Computed values

- W3GeSi5 [Cm], biaxially strained by -3% in the (010) plane: PET-OMat-S (machine-learned potential) cell volume per atom 13 Å^3/atom
- Pb2TiSnO6 [Pmm2]: GGA-PBE cell volume per atom 14 Å^3/atom
- K2Nb4Cr2O13 [C2/m]: PBE+U cell volume per atom 15 Å^3/atom
- SrHfNi4Si4 [C2/m], biaxially strained by +3% in the (010) plane: GGA-PBEsol cell volume per atom 15 Å^3/atom
- InGaSe2 [P63mc]: r²SCAN+rVV10 cell volume per atom 27 Å^3/atom
- CaSnO3 [R-3]: GGA-PBEsol cell volume per atom 13 Å^3/atom [experiment: volume 13.29 Å³/atom (diffraction)]
- Ag4PdNiSn2 [Pm], +1% biaxial strain in the (001) plane: MACE-MPA-0 (machine-learned potential) cell volume per atom 18 Å^3/atom
- CaF2-type PtGa2: PET-MAD-S 1.6 (machine-learned potential) cell volume per atom 18 Å^3/atom [experiment: volume 17.21 Å³/atom (diffraction)]
- Li2PtGa [F-43m]: r²SCAN cell volume per atom 14 Å^3/atom [experiment: volume 13.97 Å³/atom (diffraction)]
- L12 Pd3Sn, +1% uniaxial deformation along [111]: rev-vdW-DF2 cell volume per atom 16 Å^3/atom [experiment: unstrained Pd3Sn (Pm-3m): volume 15.61 Å³/atom (diffraction)]
- hexagonal La2O2S, biaxially strained by +0.75% in the (0001) plane: RPBE cell volume per atom 21 Å^3/atom [experiment: unstrained La2O2S (P-3m1): volume 19.70 Å³/atom (diffraction)]
- InN [F-43m]: r²SCAN cell volume per atom 16 Å^3/atom [experiment: InN (P63mc): volume 15.39 Å³/atom (diffraction)]
- ZrSiO4 [F-43m]: GGA-PBE cell volume per atom 24 Å^3/atom [experiment: ZrSiO4 (I41/amd): volume 10.99 Å³/atom (diffraction)]
- Ce2GaSb4As [I4mm]: GGA-PBEsol cell volume per atom 24 Å^3/atom
- ordered Ti0.6Zr0.4N [R-3m]: LDA cell volume per atom 10 Å^3/atom
- BaSrZr2O6 [Imm2], at 4 GPa: r²SCAN cell volume per atom 14 Å^3/atom
- theta-Ni2Si [P63/mmc]: GGA-PBEsol cell volume per atom 11 Å^3/atom [experiment: volume 10.51 Å³/atom (diffraction)]
- NaCuSe [P4/nmm], +1% uniaxial strain along [110]: GGA-PBEsol cell volume per atom 18 Å^3/atom [experiment: unstrained NaCuSe (P4/nmm): volume 19.11 Å³/atom (diffraction)]
- ZnNb2Se6 [P42/mnm], at 8 GPa: GGA-PBEsol cell volume per atom 21 Å^3/atom
- Li4H3O3I [P21/m]: PW91 cell volume per atom 14 Å^3/atom
- ordered In0.5Ga0.5N [Cm], +1.5% uniaxial deformation along [100]: GGA-PBE cell volume per atom 14 Å^3/atom
- Cu2CoSnS4 [I-42m]: LDA (remark: doubtful) cell volume per atom 18 Å^3/atom [experiment: volume 19.63 Å³/atom (diffraction)]
- Zn3S2Te [I-4m2], biaxially strained by -4.5% in the (001) plane: GGA-PBE cell volume per atom 22 Å^3/atom
- ordered AlP0.5As0.25Sb0.25 [Pmm2]: PET-OMAD-S (machine-learned potential) cell volume per atom 23 Å^3/atom